Calculated properties

[optB86b-vdW] WMoGe2Si2 (space group P4mm), Re_W defect, 1 out of 4: density of states within about 0.4 eV of the Fermi energy = 0.192 states/eV per atom
[PET-OMat-S+D3(BJ) (machine-learned potential)] SnSSe (space group P3m1): atomic volume = 24 A^3/atom
[r2SCAN] Ga5PAs4(11-20) (space group R3m), 6.0 Å thick: EA = 4.7 eV
[r2SCAN] wurtzite GaN (space group P63mc), (10-10) surface, 13.8 Å film: EA = 3.8 eV; vs lab value: electron affinity = 4.06 eV ((10-10) face, scanning tunnelling spectroscopy in vacuum)
[r2SCAN] Pb3SnSeTe3 (space group P4/mmm), P substituting for Se, 1 in 4: lattice parameter a = 4.508 Å, cell length c = 12.80 Å, average of the 6 shortest interatomic distances from the doping site = 2.987 Å, relative change in volume per atom = -1.303 %
[LDA] Ge4S2SeTe (space group Pm) (remark: doubtful: the gap is so narrow that the bands may be inverted): mh* (harmonic average over directions) = 0.197 mₑ
[r2SCAN+rVV10] Bi2CoAlO6 (space group Pmm2) (remark: not the ground state): maximum atom-resolved spin moment = 2.977 μB
[PBE] MgAg2La (space group Fm-3m), (110) surface, 10.1 Å film: density of states within about 0.2 eV of the Fermi energy = 0.790 states/eV per atom